Simulation summary

MACE-MPA-0+D3(BJ) (machine-learned potential) run on LaYO3 in C2/m finished: cell volume per atom = 14.9 Å^3/atom
r²SCAN run on KScSe2 in R-3m finished: cell volume per atom = 26.1 Å^3/atom
PET-OMat-S (machine-learned potential) run on CsH in R3m finished: cell volume per atom = 32.9 Å^3/atom [experimental value: CsH (Fm-3m): volume 32.40 Å³/atom (diffraction)]
GFN1-xTB (tight binding) run on B2PAs in P-4m2, -2.4% uniaxial strain along [100] finished: cell volume per atom = 12.3 Å^3/atom
HSE06 run on Si6CSn3Ge2 in C2 finished: cell volume per atom = 21.5 Å^3/atom
PET-OMAD-S (machine-learned potential) run on Rb2AgAlCl6 in Fm-3m finished: cell volume per atom = 25.0 Å^3/atom
MS0 run on RhAg4 in I4/m, +2.4% uniaxial strain along [001] finished: cell volume per atom = 16.2 Å^3/atom
PET-OMAD-S (machine-learned potential) run on Mg5ZnO6 in P-6m2, +1% biaxial strain in the (11-20) plane finished: cell volume per atom = 11.2 Å^3/atom
AM05 run on WC-type NbN, -1% uniaxial strain along [11-20] finished: cell volume per atom = 10.6 Å^3/atom [experimental value: unstrained NbN (P-6m2): volume 10.44 Å³/atom (diffraction)]
PET-MAD-S 1.6 (machine-learned potential) run on In2PSb in R3m finished: cell volume per atom = 30.1 Å^3/atom
vdW-DF3-opt2 run on NaBO2 in Cmc21, +1.5% uniaxial strain along [010] finished: cell volume per atom = 12.8 Å^3/atom [experimental value: unstrained NaBO2 (R-3c): volume 11.08 Å³/atom (diffraction)]
PET-OMAD-S (machine-learned potential) run on NaBrF2 in P6_3/mmc, at 8 GPa finished: cell volume per atom = 14.9 Å^3/atom